Calculated properties

formula & symmetry & system & method & remark & V/N [A^3/atom] & experimental value \\
\hline
orthorhombic NbPdSi & Pnma, #62 & uniaxially strained by +2% along [100] & HSE06 & - & 15.0 & - \\
tetragonal AgCSc$_{2}$Sn & P4/mmm, #123 & - & PET-OMAD-S (machine-learned potential) & - & 17.4 & - \\
tetragonal AlV$_{3}$ & P4/mmm, #123 & - & PBEsol & - & 13.4 & - \\
monoclinic Fe$_{5}$GaNi$_{6}$ & C2/m, #12 & - & r2SCAN & - & 11.3 & - \\
monoclinic Mo$_{6}$W & C2/m, #12 & biaxial ε$_{∥}$ = -0.8%, (001) plane & r2SCAN & - & 15.6 & - \\
Ni5GaP & P4/mmm & - & PBEsol & - & 11.2 & - \\
Cu2PbS2Te & Imm2 & - & WC & - & 23.3 & - \\
Y6O6TeS2 & P-31m & - & MACE-MPA-0 (machine-learned potential) & - & 17.6 & - \\
cubic LaO$_{2}$ & Fm-3m, #225 & - & HSEsol & - & 15.2 & - \\
orthorhombic In$_{8}$P$_{3}$Sb$_{5}$ & C222, #21 & - & SevenNet-l3i5 (machine-learned potential) & - & 25.6 & - \\
Ag2ZnSnS4 & I-42m & - & LDA & - & 21.5 & - \\
orthorhombic Cd$_{2}$PbSTe$_{2}$ & Imm2, #44 & - & PET-OMAD-S (machine-learned potential) & - & 34.2 & - \\
monoclinic MgPtRh$_{6}$ & C2/m, #12 & - & PBEsol & - & 14.0 & - \\
γ2-CoZn$_{13}$ & - & - & HSE06 & - & 14.4 & volume = 14.32 Å³/atom (diffraction) \\
hexagonal InNi$_{3}$ & P6$_{3}$/mmc, #194 & - & HSEsol & doubtful & 12.6 & - \\
WTa5Al2 & P-4m2 & - & HSE06 & - & 17.0 & - \\
orthorhombic Hf$_{3}$O$_{8}$Ti & Pmmm, #47 & pressure: 1.5 GPa & r2SCAN & - & 10.2 & - \\
hexagonal AsCuZn & P6$_{3}$mc, #186 & - & r2SCAN & - & 17.8 & - \\
tetragonal K$_{2}$N$_{4}$TiW & I-4, #82 & - & HSE06 & - & 17.4 & - \\
orthorhombic As$_{3}$B$_{2}$In$_{2}$Sb & Fmm2, #42 & pressure: 0.5 GPa & PBEsol & - & 21.2 & - \\
orthorhombic Ba$_{4}$Bi$_{2}$MgN$_{2}$Sr & Cmmm, #65 & - & HSE06 & - & 30.5 & - \\
tetragonal Nb$_{4}$Sn$_{3}$ & I4/mmm, #139 & - & PBEsol & - & 19.1 & - \\
hexagonal Al$_{2}$B$_{6}$Cd & P6/mmm, #191 & - & SG4 & - & 9.3 & - \\
monoclinic CsI$_{2}$KO$_{6}$ & Pm, #6 & biaxial ε$_{∥}$ = +1.5%, (001) plane & PBEsol & - & 18.7 & - \\